Lu₄CS₂ (Cmmm); r²SCAN+SOC; density of states within about 0.2 eV of the Fermi energy 0.364 states/eV per atom
BaPbZr₂O₆ (Imm2); MS-B86bl; electron effective mass m* 0.62 m0
YGaAs₂ (P4̄m2); DFT (r2SCAN); atomic volume 28 Å³/atom
C49 titanium disilicide, -2% biaxial strain in the (100) plane; SevenNet-0 (machine-learned potential) (remark: without LO-TO splitting); highest Γ-point phonon frequency 355 cm-1
KTe (Pbam); DFT (PBEsol); atomic volume 34 Å³/atom; vs lab value: KTe (P63/mmc): volume 42.70 Å³/atom (diffraction)
AgAuCdSiS₄ (I4̄); DFT (r2SCAN); hole effective mass (harmonic mean over directions) 0.860 m0; maximum zone-centre vibrational frequency of the computational cell 494.0 cm-1
PbHg₃TeSe₃ (Cm); DFT (PBEsol); formation energy -0.2 eV/atom
Al2SeS (Pmn21); DFT (r2SCAN); atomic volume 25 Å³/atom
Sr₄SbPBr₂ (I4̄m2); DFT (PBEsol); min. optical phonon freq. at Γ (imag. as negative) 36.35 cm-1
NaLaIn₂Cl₆ (R3); EV93 (remark: doubtful); hole effective mass (harmonic mean over directions) 4.662 m0
HfZrTi₂Si₂ (Cm); DFT (PBEsol); atomic volume 17 Å³/atom
vacancy-ordered double perovskite cesium hafnium bromide (Fm3̄m); PBEsol+D3(BJ)-ATM; min. optical phonon freq. at Γ (imag. as negative) 37.66 cm-1; ⟨ε∞⟩ 3.845; mean long-wavelength refractive index 1.961; Δn (ne − no) 0.000
NbIrCo₂ (P4/mmm); N12; elastic tensor component C13 190.4 GPa; elastic tensor component C33 406.6 GPa; elastic tensor component C44 175.7 GPa; ħω_p (directional average) 4.721 eV; in-plane Drude plasma frequency 4.586 eV; free-carrier plasma energy in the c direction 4.979 eV
YAg (Cmcm); DFT (r2SCAN); density of states within about 0.2 eV of the Fermi energy 0.834 states/eV per atom; average Fermi velocity 3.328 10⁵ m/s; ħω_p (directional average) 3.656 eV; mean ρ0 × λ over crystal directions 14.48 10⁻¹⁶ Ω m²
Sc₆O (P3̄1m), -1.5% uniaxial strain along [0001]; r²SCAN-L; density of states within about 0.2 eV of the Fermi energy 1.470 states/eV per atom; strain energy per atom 2.017 meV/atom; uniaxial stress σ (positive in tension) -1.892 GPa
SrPbSn2O6 (R3); DFT (PBEsol); electron effective mass m* 0.63 m0